Calculated properties

- BaAl2O4 (P212121): hybrid DFT (HSE06) theoretical Eg^dir 5.87 eV [measured: BaAl2O4 (P63): band gap 5.8 eV (approximate)]
- delafossite silver aluminate (No. 166): hybrid DFT (HSE06) theoretical Eg^dir 4.16 eV, theoretical band gap including spin-orbit coupling 2.80 eV [measured: optical gap 3.6 eV (powder, diffuse reflectance)]
- tetragonal CoBa2Si2O7: r2SCANh theoretical Eg^dir 3.99 eV, ρ 4.57 g cm⁻³, energy relative to competing phases -17 meV atom⁻¹
- InRb2Ge4As7 (No. 8): hybrid DFT (HSE06) theoretical Eg^dir 0.89 eV, theoretical band gap including spin-orbit coupling 0.84 eV
- Zn3TeS2 (No. 9): DFT (r2SCAN) theoretical Eg^dir 2.05 eV
- Ba3IrC3N3 (No. 176): hybrid DFT (HSE06) theoretical Eg^dir 1.72 eV
- Cd(SH)Br (P63mc): hybrid DFT (HSE06) theoretical Eg^dir 3.69 eV, theoretical band gap including spin-orbit coupling 3.61 eV
- Rb2AgLuF6 (I4/m): hybrid DFT (HSE06) theoretical Eg^dir 5.19 eV, theoretical band gap including spin-orbit coupling 4.86 eV
- HgSrSiS4 (No. 40): hybrid DFT (HSE06) theoretical Eg^dir 3.41 eV, theoretical band gap including spin-orbit coupling 3.07 eV, ρ 4.31 g cm⁻³, energy relative to competing phases -16 meV atom⁻¹
- tetragonal barium peroxide: r2SCAN0 theoretical Eg^dir 4.74 eV, ρ 5.73 g cm⁻³, energy relative to competing phases -230 meV atom⁻¹ [measured: density 5.43 g/cm³ (tetragonal)]
- defect chalcopyrite zinc thiogallate: hybrid DFT (HSE06) theoretical Eg^dir 3.54 eV, theoretical band gap including spin-orbit coupling 3.51 eV
- Sn3TiO8 (No. 71): HSE06+D3 theoretical Eg^dir 3.96 eV, theoretical band gap including spin-orbit coupling 3.92 eV, ρ 6.46 g cm⁻³, energy relative to competing phases 28 meV atom⁻¹
- ditellurium pentoxide (No. 4): hybrid DFT (HSE06) theoretical Eg^dir 3.42 eV
- Be2SrN2 (No. 140): hybrid DFT (HSE06) theoretical Eg^dir 3.25 eV, theoretical band gap including spin-orbit coupling 3.13 eV
- aragonite calcium carbonate (No. 62): hybrid DFT (HSE06) theoretical Eg^dir 6.26 eV, ρ 2.91 g cm⁻³, energy relative to competing phases 21 meV atom⁻¹ [measured: density 2.94 g/cm³ (orthorhombic, single crystal)]
- In2MgCu2S5 (No. 122): hybrid DFT (HSE06) theoretical Eg^dir 1.58 eV, theoretical band gap including spin-orbit coupling 1.57 eV
- Ag3SbO4 (No. 91): hybrid DFT (HSE06) theoretical Eg^dir 1.45 eV, theoretical band gap including spin-orbit coupling 1.04 eV
- CrRbSe2 (No. 160): hybrid DFT (HSE06) theoretical Eg^dir 2.17 eV
- Al2Cu2TeSe3 (No. 5): hybrid DFT (HSE06) theoretical Eg^dir 2.09 eV, theoretical band gap including spin-orbit coupling 2.01 eV
- Ni2Ge3O8 (No. 12): hybrid DFT (HSE06) theoretical Eg^dir 4.24 eV, ρ 5.80 g cm⁻³, energy relative to competing phases 67 meV atom⁻¹
- Ni2Mn3O8 (C2/m): hybrid DFT (HSE06) theoretical Eg^dir 3.27 eV, ρ 5.29 g cm⁻³, energy relative to competing phases 19 meV atom⁻¹
- Ti3Sn2O10 (P-421m): hybrid DFT (HSE06) theoretical Eg^dir 3.54 eV
- Ag2MgSiTe4 (I-42m): hybrid DFT (HSE06) theoretical Eg^dir 1.42 eV, theoretical band gap including spin-orbit coupling 1.20 eV
- SnAg2TeS2 (No. 44): hybrid DFT (HSE06) theoretical Eg^dir 0.94 eV, theoretical band gap including spin-orbit coupling 0.92 eV
- In7VSe20 (P1), no spin: r2SCAN+rVV10 theoretical Eg^dir 0.47 eV
- CuAu-ordered GaAlAs2 (P-4m2): hybrid DFT (HSE06) theoretical Eg^dir 1.91 eV, theoretical band gap including spin-orbit coupling 1.73 eV
- Cu2SiTe2Se (No. 36): hybrid DFT (HSE06) theoretical Eg^dir 1.20 eV
- y-yttrium disilicate: hybrid DFT (HSE06) theoretical Eg^dir 7.18 eV
- strontium metavanadate (No. 62): hybrid DFT (HSE06) theoretical Eg^dir 4.35 eV
- Cu2SiTe3 (No. 9): hybrid DFT (HSE06) theoretical Eg^dir 0.97 eV, theoretical band gap including spin-orbit coupling 0.68 eV
- Na3GaS3 (P21/c): hybrid DFT (HSE06) theoretical Eg^dir 4.06 eV, theoretical band gap including spin-orbit coupling 4.00 eV
- KNb3O8 (Cmcm): hybrid DFT (HSE06) theoretical Eg^dir 4.36 eV, ρ 4.06 g cm⁻³, energy relative to competing phases -7 meV atom⁻¹